zinc blende HgSe (F4̄3m) by r²SCAN+D3(BJ) → G_VRH 12.38 GPa, Young's modulus (Voigt–Reuss–Hill average) 34.42 GPa, elastic stiffness c11 60.43 GPa, elastic stiffness c12 47.98 GPa, elastic stiffness c44 19.56 GPa, νH 0.390; vs measured: shear modulus 14.8 GPa (isotropic average of measured elastic constants), C11 61 GPa (300 K), C12 46.4 GPa (ultrasonic), C44 22 GPa (cubic), Poisson's ratio 0.361 (isotropic average of measured elastic constants)
bcc Sb by PET-OMat-S (machine-learned potential) → G_VRH 17.27 GPa, Young's modulus (Voigt–Reuss–Hill average) 47.39 GPa, elastic stiffness c11 82.17 GPa, elastic stiffness c12 51.33 GPa, elastic stiffness c44 18.64 GPa, νH 0.372; vs measured: Sb (R-3m): Young's modulus 78 GPa (293 K); Sb (rhombohedral, R-3m): Poisson's ratio 0.33 (polycrystal, derived from measured elastic moduli); Sb (trigonal, R-3m): shear modulus 20 GPa
MoRb₄S₄ (P4̄3m) by PET-OMat-S (machine-learned potential) → G_VRH 7.25 GPa, Young's modulus (Voigt–Reuss–Hill average) 18.31 GPa, elastic stiffness c11 24.20 GPa, elastic stiffness c12 7.26 GPa, elastic stiffness c44 6.53 GPa, νH 0.264
ZnCd₄Te₅ (Imm2) by bond-order (force field) → G_VRH 17.82 GPa, Young's modulus (Voigt–Reuss–Hill average) 46.58 GPa